First-principles data

Crystal & Symmetry & Case & experiment & Functional & Remark & Result \\
\hline
AlAs2BiIn2 & Imm2, #44 & - & - & PET-OMat-S (machine-learned potential) & - & average volume per atom 30.8 Å^3/atom \\
HfZrTa2Ge2 & I4mm & +1% uniaxial strain along [110] & - & r²SCAN & - & a-axis lattice constant 3.883 Å; lattice parameter c 14.77 Å; crystal density 11.59 g cm⁻³; average nearest-neighbour interatomic distance 2.769 Å; d_min(Ge–first shell) 2.778 Å; maximum first-shell bond length around germanium 2.826 Å \\
Mg4Zn2S4TeSe & Cm & - & - & HSE & - & calculated E_g 3.53 eV \\
BBr3 & P63/m, #176 & under an applied pressure of 3 GPa & - & DD-PBE0 & - & calculated lowest direct band-gap energy E_dir 5.942 eV \\
anti-CdI2-type OTi2 & - & uniaxial [1-100] strain of -2% & - & HSE & - & average volume per atom 11.8 Å^3/atom \\
stannite-type Cu2HgS4Sn & - & under uniaxial strain of -2.4% in the [100] direction, other dimensions fixed & - & MACE-MPA-0 (machine-learned potential) & without LO-TO splitting & highest optical phonon frequency at Γ 326 cm⁻¹ \\
NaCa2BiO & P4/mmm & - & - & r²SCAN & - & orientationally averaged effective hole mass (harmonic average) 0.158 mₑ \\
Ag2MgSe4Si & Pmn21, #31 & - & - & AM05 & - & formation energy -0.48 eV per atom \\
CuHfNbTa & F-43m, #216 & - & - & GGA-PBEsol & - & formation energy 0.09 eV per atom \\
Ba2O4V & I4/mmm, #139 & +3% biaxial (100) strain at constant perpendicular cell length & - & HSE & - & largest on-site spin moment 0.849 μB; energy relative to the unstrained structure 16.47 meV atom⁻¹; mean in-plane stress σ_∥ (positive = tensile) 5.200 GPa \\
Ru2Si & Fm-3m, #225 & under an applied pressure of 4 GPa & - & MS1 & - & calculated E_g 0.00 eV \\
TiCoAl & I4mm & -1.5% uniaxial strain along [001] & - & r²SCAN & - & ρ(300 K) 53.0 μΩ cm \\
Ta2Sn & P63/mmc & - & - & LDA & - & calculated E_g 0.00 eV \\
PtS & P42/mmc, #131 & under an applied pressure of 3 GPa & PtS (P42/mmc) at ambient pressure: volume = 18.36 Å³/atom (diffraction) & GGA-PBEsol & - & average volume per atom 17.9 Å^3/atom \\
LiLu2NbO6 & R3, #146 & - & - & optB86b-vdW & - & orientationally averaged effective hole mass (harmonic average) 2.115 mₑ \\
Br6Cs2W & Fm-3m, #225 & - & - & GGA-PBEsol & - & B_0 13 GPa \\
IrRh5Si4 & C2/m, #12 & - & - & r2SCAN+SOC & doubtful: it includes the strain energy of another functional's geometry & formation energy referenced to the P-3m1 phases of Ir3Si2 and Rh3Si2 5.307 meV atom⁻¹ \\
AlBiIn3P3 & R3m, #160 & - & - & HISS & - & calculated E_g 0.83 eV \\
BeTe & F-43m, #216 & - & band gap = 2.8 eV (zinc blende, 300 K, indirect, optical reflection) & r²SCAN & - & calculated E_g 2.37 eV \\
S3Se2TeZr3 & Cm, #8 & - & - & rVV10 & - & D(E) averaged from about 0.2 eV below to about 0.2 eV above E_F 0.125 states/eV per atom \\
Cl2INa & C2/c, #15 & ε_biax = +1% in the (001) plane & - & HSE & - & a-axis lattice constant 15.28 Å; unit-cell edge length b 4.352 Å; lattice parameter c 8.140 Å; crystal density 2.821 g cm⁻³; average nearest-neighbour interatomic distance 2.618 Å; d_min(Na–first shell) 2.794 Å \\
CaINSr & P-3m1, #164 & ε_biax = -1% in the (0001) plane & - & GGA-PBEsol & - & total (electronic + ionic) dielectric constant 15.2 \\
Ag2Cl6PbSr & R-3, #148 & - & - & HSE & without LO-TO splitting & highest optical phonon frequency at Γ 224 cm⁻¹ \\
RbNaCdSnCl6 & R3 & - & - & HSE & - & calculated E_g 3.35 eV \\